* VNbC in R3m, rhombohedral: HSE06 hybrid DFT (remark: without LO-TO splitting) highest-frequency Γ mode without LO–TO splitting 677 cm^-1
* alpha-Ta2C in P-3m1, trigonal: GGA-PBEsol (remark: without LO-TO splitting) highest-frequency Γ mode without LO–TO splitting 666 cm^-1
* Cd5STe4 in R3m: Stillinger-Weber (force field) (remark: without LO-TO splitting) highest-frequency Γ mode without LO–TO splitting 330 cm^-1
* ordered Mg0.2Cd0.8Te in I-4, tetragonal: r2SCAN meta-GGA (remark: without LO-TO splitting) highest-frequency Γ mode without LO–TO splitting 242 cm^-1
* ZnAl2O4 spinel in Fd-3m, -2.25% uniaxial strain along [110], other dimensions held: HSE06 hybrid DFT (remark: without LO-TO splitting) highest-frequency Γ mode without LO–TO splitting 806 cm^-1 [observed: unstrained ZnAl2O4 (Fd-3m): highest zone-centre phonon 758 cm⁻¹ (single crystal, Raman)]
* CuAl2-type Ta2Ni, +3% equibiaxial strain in (001): HSE06 hybrid DFT (remark: without LO-TO splitting) highest-frequency Γ mode without LO–TO splitting 363 cm^-1
* SrMgPdZn in R3m: GGA-PBEsol (remark: without LO-TO splitting) highest-frequency Γ mode without LO–TO splitting 301 cm^-1
* InGaSeTe in P3m1, -1% biaxial strain in the (0001) plane: rVV10 (remark: without LO-TO splitting) highest-frequency Γ mode without LO–TO splitting 240 cm^-1
* 1T-HfS2 in P-3m1: HSE06+D3 (remark: without LO-TO splitting) highest-frequency Γ mode without LO–TO splitting 336 cm^-1 [observed: highest zone-centre phonon 336 cm⁻¹ (single crystal, Raman scattering)]
* MgCd2SeTe2 in Cm: GGA-PBEsol (remark: without LO-TO splitting) highest-frequency Γ mode without LO–TO splitting 278 cm^-1
* ordered Sr0.25Ba0.75S in R-3m, rhombohedral: GGA-PBEsol (remark: without LO-TO splitting) highest-frequency Γ mode without LO–TO splitting 249 cm^-1
* LuScSe2BrCl in Pmm2: DFT-LDA (remark: without LO-TO splitting) highest-frequency Γ mode without LO–TO splitting 299 cm^-1
* InGa5P3Sb3 in P3m1: GGA-PBEsol (remark: without LO-TO splitting) highest-frequency Γ mode without LO–TO splitting 347 cm^-1
* ordered GaP0.25As0.25Sb0.5 in R3m, rhombohedral: r2SCAN meta-GGA (remark: without LO-TO splitting) highest-frequency Γ mode without LO–TO splitting 352 cm^-1
* Rb2Na2HgAs2 in R-3m: PBEsol+SOC (remark: without LO-TO splitting) highest-frequency Γ mode without LO–TO splitting 241 cm^-1
* Al4TeSe2S in Pm: MACE-MPA-0+D3(BJ) (machine-learned potential) (remark: without LO-TO splitting) highest-frequency Γ mode without LO–TO splitting 419 cm^-1
* AlB2-type CaSi2 in P6/mmm, at 10 GPa: GGA-PBEsol (remark: without LO-TO splitting) highest-frequency Γ mode without LO–TO splitting 488 cm^-1 [observed: CaSi2 (layered Zintl phase, R-3m) at ambient pressure: highest zone-centre phonon 415 cm⁻¹ (powder, Raman spectroscopy)]
* PdSn2 in Pnnm: PET-MAD-S 1.6 (machine-learned potential) (remark: without LO-TO splitting) highest-frequency Γ mode without LO–TO splitting 190 cm^-1
* CdHg2Cu2Te5 in R3m, rhombohedral: GGA-PBEsol (remark: without LO-TO splitting) highest-frequency Γ mode without LO–TO splitting 173 cm^-1
* CaSb2SnO6 in R3, rhombohedral: MACE-MPA-0 (machine-learned potential) (remark: without LO-TO splitting) highest-frequency Γ mode without LO–TO splitting 641 cm^-1
* ordered Sc3Au2Al0.5In0.5 in I4/mmm, tetragonal: GGA-PBEsol (remark: without LO-TO splitting) highest-frequency Γ mode without LO–TO splitting 281 cm^-1
* CsPdBr3 in C2/m, monoclinic, +4.5% equibiaxial strain in (100): GGA-PBEsol (remark: without LO-TO splitting) highest-frequency Γ mode without LO–TO splitting 265 cm^-1
* PbInN in P4/nmm: HSE06 hybrid DFT (remark: without LO-TO splitting) highest-frequency Γ mode without LO–TO splitting 566 cm^-1
* AlB2-type TaB2 in P6/mmm, hexagonal, +2.4% equibiaxial strain in (10-10): BEEF-vdW (remark: doubtful; without LO-TO splitting) highest-frequency Γ mode without LO–TO splitting 803 cm^-1